Computed values

hybrid DFT (HSE06) run on monoclinic Li2VO3(OH) [P21] finished: computed E_g^dir = 4.67 eV
r2SCAN+rVV10 run on ilmenite-type LiAsO3 finished: electron DOS mass = 0.56 m_0, m*_DOS,h = 14.07 m_0, smallest vertical gap to the next band up among states near the conduction band edge = 1.86 eV, lightest principal electron mass = 0.49 m_0, maximum directional electron effective mass = 0.79 m_0, abs(E_c↑ − E_c↓) = 0.00 eV
DFT (r2SCAN) run on tetragonal AgMg2GaS4 [I-42m] finished: rigidity modulus = 21 GPa, tensile modulus = 57 GPa
hybrid DFT (HSE06) run on monoclinic LiCu3ZnSi2S7 [Cc] finished: volume = 18 A^3/atom
hybrid DFT (HSE06) run on monoclinic Al20AsN19 [Pm] finished: computed electronic band gap = 0.8 eV
r2SCAN+rVV10 run on cubic Ba3GeO [Im-3] finished: crystallographic density D_x = 5.44 g/cm³, E_hull (compound itself excluded from the hull) = 18 meV per atom, atomization energy per atom = 4.26 eV per atom
DFT (r2SCAN) run on trigonal Mn2Ru3Sn [P-3m1] finished: computed electronic band gap = 0.0 eV
r2SCAN+rVV10 run on orthorhombic VS [Pmmn] finished: maximum local magnetic moment = 2.31 μB, magnetization = 0.00 T, magnetic energy difference ΔE = E_other − E_FM (lowest-energy other order) = -263 meV per magnetic atom
DFT (r2SCAN) run on orthorhombic InGa3Sb4 (100) surface [Pmn21] finished: surface energy σ = 0.5 J/m2
r2SCAN+rVV10 run on tetragonal VO2F [P4/n] finished: volume = 16 A^3/atom
G0W0@HSE06 run on hexagonal Ag3Mg2AsO6 [P63/mcm], start: HSE06 finished: lowest direct HSE06+G0W0 bandgap = 2.69 eV, minimum direct gap minus fundamental gap (G0W0 on HSE06) = 0.00 eV
hybrid DFT (HSE06) run on CdZn6O7 [R3] finished: volume = 12 A^3/atom
G0W0 with spin-orbit coupling run on cubic HgCd3Te4 [P-43m] finished: computed electronic band gap = 1.0 eV; vs measured: Cd0.75Hg0.25Te (alloy, F-43m): optical gap 1.15 eV (film, electrodeposited as x = 0.72, annealed at 300 C with Hg loss, optical absorption)
r2SCAN+rVV10 run on Y5GaS4 [Cmcm] finished: surface energy for the energetically favored orientation and termination = 0.85 J/m2, work function Φ for the most stable facet and termination = 2.33 eV
DFT (r2SCAN) run on orthorhombic MnTi2O6 [Pbcn], neutral O-site vacancy (VO) finished: total magnetic moment change ΔM upon vacancy formation = 2 μB
r2SCAN+rVV10 run on Hf2Zr4SiBr12 [P-1], (03-1) surface (remark: perhaps lowered by a distortion) finished: surface energy σ = 0.3 J/m2
DFT (r2SCAN) run on tetragonal TlYW2O8 (112) surface [I-4] finished: surface energy σ = 0.2 J/m2
DFT (r2SCAN) run on monoclinic TaWB2 (112) surface [C2/m] (remark: on (112), next to Ta) finished: r2SCAN N2(g) dissociative chemisorption barrier = 0.50 eV
HSE06+D3 run on tetragonal BaSrCuGaO3Se [P4/nmm] finished: net magnetic moment μ = 0.0 Bohr magnetons per atom
hybrid DFT (HSE06) run on cubic Dy5Al3O12 [Ia-3d] (remark: 4f levels left out) finished: computed E_g^dir = 5.45 eV
r2SCAN+rVV10 run on monoclinic Ca9(HTe)(OH)17 [Cm] finished: energy cost of exfoliation per unit area (ΔE_exf) = 13.8 meV/Å^2
r2SCANh run on orthorhombic CdP2 [Pna21] finished: computed electronic band gap = 2.1 eV; vs measured: CdP2 (P43212): band gap 2.02 eV (single crystal, 293 K)
DFT (r2SCAN) run on orthorhombic Y6Ge5Te [Cmcm] finished: net magnetic moment μ = 0.0 Bohr magnetons per atom
an optimally tuned hybrid (PBE-based) run on rhombohedral Zn9Ge8Ta2O30 [R-3] finished: optimally tuned short-range exact-exchange fraction = 26.0 %, ⟨r²⟩ − ⟨r⟩² of the Wannier function used for tuning = 0.99 Å²
DFT (r2SCAN) run on Lu5Co4Ge10 [P4/mbm], (110) surface, no spin finished: work function φ = 3.6 eV
DFT (r2SCAN) run on Hf2Si3 [P-4m2] finished: computed electronic band gap = 0.0 eV
DFT (r2SCAN) run on orthorhombic Ba2MgTe3 [Pnma] finished: crystallographic density D_x = 4.97 g/cm³, E_hull (compound itself excluded from the hull) = 6 meV per atom, atomization energy per atom = 3.86 eV per atom
TDDFT on the F centre (PBE0, in an embedded cluster) run on rock-salt NaF [Fm-3m] finished: average TD-DFT excitation energy of the F-center absorption band = 4.31 eV, TD-DFT energy of the lowest component of the F-centre absorption band = 4.31 eV, TD-DFT splitting of the F-centre absorption band = 0.00 eV
DFT (r2SCAN) run on CsCl-type VMn, spin-paired calculation finished: crystallographic density D_x = 7.57 g/cm³, atomization energy per atom = 4.10 eV per atom, density of states at the Fermi level = 0.24 per eV per atom
DFT (r2SCAN) run on tetragonal Hf2NiRuSb2 [I-42d] finished: compression modulus = 148 GPa
DFT (r2SCAN) run on rhombohedral Ga13SbAs7P7 (21-31) surface [R3] finished: surface energy σ = 0.7 J/m2
DFT (r2SCAN) run on rhombohedral Ti3Pd2C2 [R-3m] finished: E_form = -0.8 eV per atom